Computed values

[GGA-PBE] ilmenite SnMgO3, (0001) slab, 13.9 Å film (remark: doubtful: it includes the strain energy of another functional's geometry): E_surf = 0.98 J/m2
[GGA-PBE] Ba2Cs [#194]: computed band gap = 0.00 eV
[HSE06@PBE] B2NP [#160], (11-20) slab, 8.7 Å film: EA = 4.11 eV
[GGA-PBEsol] rock-salt TiN [Fm-3m], (001) surface, 6.3 Å film: N(E) within ~0.2 eV of E_F = 0.385 states/eV per atom
[GGA-PBEsol] Fe3Sn [P63/mmc], (0001) surface, 4.3 Å film: average nearest-neighbor distance = 2.455 Å, film thickness measured between the outermost atomic centers = 2.968 Å, shortest interatomic distance d_min = 2.358 Å
[GGA-PBEsol] TiNb [#65], (100) slab, 4.8 Å film: E_surf = 2.10 J/m2
[HSE06@PBE] monoclinic HfO2 [P21/c], (001) surface, 7.9 Å film: EA = 2.34 eV; vs measured: HfO2 (phase not stated): electron affinity = 2.5 eV
[GGA-PBE] WTi [#65], (100) slab, 6.3 Å film: work function Φ = 3.56 eV
[r²SCAN] SrAg4Sb2 [R-3m]: V/N = 23.6 Å3/atom; vs measured: volume = 23.19 Å³/atom (295 K, diffraction)
[PET-OMat-S (machine-learned potential)] ordered TiSi0.75Ge0.25 [#69], neutral Si monovacancy (next to 4 Si and 8 Ti), 32-atom cell, from the pure elements: energy of formation = 2.04 eV
[HSE03] YScInN3 [Cm]: computed width of the largest electronic gap close to E_F = 1.849 eV, computed occupied-unoccupied gap = 1.849 eV
[HSE] SnPbSTe [#160], (11-20) slab, 6.6 Å film: computed minimum direct energy gap = 1.079 eV
[GGA-PBEsol] AlGaInP3 [#156], (11-20) slab, 4.0 Å film: EA = 3.79 eV
[r²SCAN] Pd4S [#114], (100) slab, 10.2 Å film: N(E) within ~0.2 eV of E_F = 0.762 states/eV per atom
[r²SCAN] CdZn2Mg3O6 [#157], Cu on the Zn site, 1 in 6: total spin magnetic moment of the cell = 1 Bohr magnetons, largest atomic spin magnetic moment = 0.634 Bohr magnetons
[GGA-PBE] AlScYLaO6 [#146]: Debye temperature Θ_D from the average sound velocity = 563.7 K
[GGA-PBEsol] InSc2Y2N5 [#12], (100) slab, 9.5 Å film: E_surf = 3.06 J/m2
[r²SCAN+D3(BJ)] ordered Sb2Se0.5Te2.5 [#10]: lattice constant a = 7.329 Å, unit-cell parameter b = 4.236 Å, c = 10.60 Å
[GGA-PBEsol] HfZrC2 [R-3m], (10-10) surface, 5.7 Å film: N(E) within ~0.2 eV of E_F = 0.614 states/eV per atom
[PBE+D3(BJ)] Hf2ZrSe3Te3 [Cm], sheet, 1 layer: heat of formation = -0.96 eV atom⁻¹
[r²SCAN] PbFCl-type SrFBr, (100) slab, 6.3 Å film: EA = 1.24 eV
[MACE-MPA-0 (machine-learned potential)] ordered Hf0.5Zr0.5O2 [#115], neutral O monovacancy (next to 2 Zr), 24-atom cell, from the pure elements: energy of formation = 5.68 eV
[PET-OMat-S+D3(BJ) (machine-learned potential)] Sn3GeS4Se4 [#156], ultrathin sheet, 1 layer: cleaving energy = 0.33 J/m2
[HSE03] PbK2O3 [#63]: computed band gap = 2.40 eV
[LDA] SnSi5 [#44], (010) slab, 17.8 Å film, hydrogen-capped (remark: doubtful: it includes the strain energy of another functional's geometry): surface formation energy with respect to the bulk and H2 molecules = 0.128 J/m2
[PW91] rock salt HfN [#225], (001) slab, 4.5 Å film: work function Φ = 2.93 eV; vs measured: HfN (Fm-3m): work function = 3.7 eV
[HSE] CsNC [#38], (010) slab, 8.6 Å film: computed band gap = 6.00 eV
[HSE] ordered Bi2S1.5Te1.5 [#12], ultrathin sheet, 2 layers: EA = 4.89 eV
[PBE+rVV10L] bcc Fe [#229], (001) slab, 9.9 Å film: work function Φ = 3.98 eV; vs measured: work function = 4.68 eV (bcc, single crystal, (001) face)
[PBE0@PBE] AlGaMgO4 [#74]: computed width of the largest electronic gap close to E_F = 6.453 eV, computed occupied-unoccupied gap = 6.453 eV
[r²SCAN] Cu3Au-type Ir3Hf, Mn on the Hf site, 1 in 8: lattice constant a = 3.924 Å, average nearest-neighbor distance at the 12-coordinate dopant site = 2.691 Å, ΔV/V (per-atom volumes) = -1.376 %
[AM05] YAlO3 [R-3c]: computed width of the largest electronic gap close to E_F = 4.995 eV, computed occupied-unoccupied gap = 4.995 eV